compound	space group	case	theory	mean atomic volume [Å³ per atom]	lab value
tin germanide (Sn5Ge)	F222, #22	-1% (001) biaxial strain	PET-OMAD-S (machine-learned potential)	25.2	-
zirconium tantalum molybdenum silicide (Zr3Ta3Mo2Si4)	Amm2, #38	-	GGA-PBEsol	16.4	-
ThOTe	P4/nmm, #129	-	GGA-PBEsol	21.0	volume = 21.47 Å³/atom (diffraction)
titanium chromium nitride (TiCrN2)	P-3m1, #164	at p = 15 GPa	PET-MAD-S 1.6 (machine-learned potential)	8.5	-
lithium nickel sulfide (LiNi2S4)	Fd-3m, #227	-	GGA-PBE	16.4	-
Heusler Ni2MnSb	-	-	WC	13.3	volume = 13.50 Å³/atom (diffraction)
NaCl-type InAs	-	-	GGA-PBE	23.8	InAs (F-43m): volume = 27.79 Å³/atom (diffraction)
intermetallic Cu2NiPb	Fm-3m, #225	-	optB88-vdW	15.2	-
SnGe3Si2N8	Pm, #6	-	PET-OMat-S (machine-learned potential)	12.5	-
copper chromium oxide (CuCr2O4)	Fd-3m, #227	-	GGA-PBEsol	10.0	CuCr2O4 (I41/amd): volume = 10.13 Å³/atom (295 K, diffraction)
strontium titanium tin oxide (Sr2TiSnO6)	P4/mmm, #123	at p = 8 GPa	PET-MAD-S 1.6 (machine-learned potential)	12.2	-
cesium vanadium iron fluoride (Cs2VFeF8)	P2/c, #13	-	PBE+U	17.5	-